First-principles data

When TlGaBi2 [P4/mmm] (+1.6% uniaxial strain along [100]) is calculated with DFT-PBE (remark: doubtful), the mean Fermi velocity ⟨vF⟩ is 6.096 10⁵ m/s and the strain energy Es is 0.470 meV atom⁻¹. We ran revPBE on TiBiSc2O6 (titanium bismuth scandium oxide) [R3, #146] (remark: doubtful: it includes the strain energy of another functional's geometry) and found that its formation enthalpy is -2.6 eV atom⁻¹. When Nb3Au [Pm-3n] is calculated with DFT-PBE, the near-Fermi-level density of states (DOS, window half-width ≈ 0.2 eV) is 1.459 states/eV per atom. When Nb4BCP2 [P-3m1, #164] is calculated with DFT-PBEsol, the crystallographic density Dx is 6.994 g/cm3, the mean distance to the closest neighbouring atom is 2.314 Å, the cell parameter a is 3.291 Å, the c is 11.55 Å and the average distance from the P site to its 6 nearest neighbors is 2.552 Å. When NaLi5P2 [P3m1] (-1% biaxial strain in the (0001) plane) is calculated with PET-OMAD-S (machine-learned potential), the cell volume per atom is 16 A^3/atom. We ran DFT (LDA) on Ga2Al2P3As [Amm2] (-2.4% uniaxial strain along [010]) and found that its computed direct band gap is 1.219 eV. When TiO2 (P21/c) is measured, the volume is 8.68 Å³/atom (diffraction). We ran DFT-PBE on baddeleyite-type titania [P21/c, #14] and found that its cell volume per atom is 10 A^3/atom. We ran LAK on the Ru-Pt-Pd-Ni compound RuPtPdNi [Pmmm, #47] (remark: doubtful: it includes the strain energy of another functional's geometry) and found that its formation enthalpy is 0.2 eV atom⁻¹. We ran PET-OMat-S (machine-learned potential) on RuIrSi4 [P4/mmm] (remark: without LO-TO splitting) and found that its maximum zone-center phonon frequency (no LO-TO splitting) is 351 1/cm. We ran TPSS on Ga4Cl7 (gallium chloride) [R-3m, #166] (at 4 GPa) and found that its electron band mass is 0.56 m₀. When cristobalite-like boron orthophosphate is calculated with HSE06@PBE, the computed E_gap is 9.6 eV. As measured, LiNbO3 (R3c) at ambient pressure has a smallest direct gap of 3.9 eV (single crystal, 298 K, direct transition). When ilmenite-type LN [R-3, #148] (at 12 GPa) is calculated with GW (G₀W₀@PBE), the computed direct band gap is 5.608 eV. When Ca2Sn (Pnma) is measured, the density is 3.47 g/cm³ (single crystal, 273 K). We ran DFT-PBEsol on antifluorite dicalcium stannide and found that its crystallographic density Dx is 3.167 g/cm3, its mean distance to the closest neighbouring atom is 3.235 Å, its cell parameter a is 7.472 Å and its average distance from the Ca site to its 4 nearest neighbors is 3.235 Å. Experimentally, SnO2 (P42/mnm) at ambient pressure has a Young's modulus of 236 GPa (298 K) and a C13 of 155.5 GPa (single crystal). Experimentally, SnO2 (cassiterite (rutile structure), P42/mnm) at ambient pressure has a C11 of 261.7 GPa (298 K) and a C12 of 177.2 GPa (298 K). Experimentally, SnO2 (rutile, P42/mnm) at ambient pressure has a shear modulus of 101.67 GPa (298 K, Hill average from single-crystal constants, ultrasonic pulse). When cassiterite (stannic oxide) (at 5 GPa) is calculated with DFT (r2SCAN), the modulus of rigidity (Hill average) is 98.98 GPa, the Young's modulus E in the Hill approximation is 260.0 GPa, the elastic modulus C11 is 276.0 GPa, the elastic modulus C12 is 206.8 GPa and the elastic modulus C13 is 172.9 GPa. When ordered GaTe0.25Se0.75 [P3m1, #156] (+1.5% uniaxial strain along [11-20]) is calculated with GLLB-SC, the computed E_gap is 0.6 eV. When the Rh-Ni-Al compound RhNiAl2 [P4/mmm, #123] (at 4.5 GPa) is calculated with DFT-PBE, the near-Fermi-level density of states (DOS, window half-width ≈ 0.2 eV) is 0.423 states/eV per atom and the mean Fermi velocity ⟨vF⟩ is 4.745 10⁵ m/s.